Simulation summary

Formula & Symmetry & System & Functional & Result & expt. \\
\hline
tetragonal SrBi2O2F4 & I4/mmm & - & r²SCAN+rVV10 & ΔE_f -2.7 eV per atom & - \\
IrGe & Pnma & - & DFT (r2SCAN) & V/N 16 Å³/atom & volume = 15.37 Å³/atom (diffraction) \\
orthorhombic Li2GeSe3 & Cmc21 & - & r²SCAN+rVV10 & G 13 GPa; modulus of elasticity in tension 33 GPa & - \\
orthorhombic NaLaSb2O7 & Imma & - & hybrid DFT (HSE06) & calculated bandgap 0.6 eV & - \\
monoclinic KCuPtS3 & C2/m & - & DFT (r2SCAN) & ΔE_f -0.7 eV per atom & - \\
orthorhombic Rh5Ge3(010) surface & Pbam & - & DFT (r2SCAN) & work function 4.6 eV & - \\
Li2BaSnSe4 & I-42m & (100) surface & DFT (r2SCAN) & IP 6.3 eV & - \\
monoclinic Li2Sr3Al2ON4 & P21/c & - & an estimate of Ce³⁺'s light (r²SCAN+U ΔSCF and a learned potential's force constants, scaled to measurement) & estimated Ce³⁺ 5d→4f emission energy 1.78 eV & - \\